DFT results

crystal; space group; theory; volume [Å³/atom]; lab value
Sr4Hf3O10; Cmce; r2SCAN meta-GGA; 14.3; -
Ag3PO4; C2/c; r2SCAN meta-GGA; 13.8; Ag3PO4 (P-43n): volume = 13.68 Å³/atom (diffraction)
MgNi6Si6; P6/mmm; r2SCAN meta-GGA; 11.9; -
AgPdCrO4; Imma; r²SCAN+U; 11.9; -
CaMnSi2O6; C2/c; r²SCAN+U; 11.6; volume = 11.48 Å³/atom (diffraction)
VF5; Pnma; r²SCAN+rVV10; 13.0; volume = 14.16 Å³/atom (diffraction)
CdGeAsP; Cc; r2SCAN meta-GGA; 23.8; -
Y2BiO2; I4/mmm; r2SCAN meta-GGA; 20.2; -
Ba3Ta2S8; P2/m; r²SCAN+rVV10; 25.1; volume = 25.06 Å³/atom (diffraction)
La2Cu(SeO3)4; P21/c; r2SCAN meta-GGA; 15.8; -
LaAg8Zn4; I4/mmm; r2SCAN meta-GGA; 17.7; -
CdIn2S4; Fd-3m; r2SCAN meta-GGA; 23.2; volume = 22.48 Å³/atom (diffraction)